First-principles data

Within PBEsol, Ti3C2Sn MAX phase (space group P63/mmc) is found to have a volume of 13.0 Å³ per atom.

Within PET-MAD-S 1.6 (machine-learned potential), D022 Al3Hf (space group I4/mmm) is found to have a volume of 17.0 Å³ per atom.

SnHfS4 (space group Cmmm) was studied in PBE, where its volume equals 23.4 Å³ per atom.

MgHg3Zn4S8 (space group Pm) (+2.25% uniaxial strain along [100]) was studied in PBEsol, where its volume equals 22.0 Å³ per atom.

Zr2Hf3C4N (space group Cm) (-2% equibiaxial strain in (100)) was studied in PET-OMat-S (machine-learned potential), where its volume equals 12.2 Å³ per atom.

Fe (space group Fm-3m) was studied in r2SCAN (remark: doubtful), where its volume equals 9.9 Å³ per atom. Experiment gives Fe (Fm-3m) a volume of 11.58 Å³/atom (diffraction).

Pt2GeSi (space group Pmn21) was studied in PET-OMat-S (machine-learned potential), where its volume equals 16.1 Å³ per atom.

Within r2SCAN, cubic SnBaO3 is found to have a volume of 14.2 Å³ per atom. In experiments on SnBaO3 (Pm-3m), the volume is 13.87 Å³/atom (diffraction).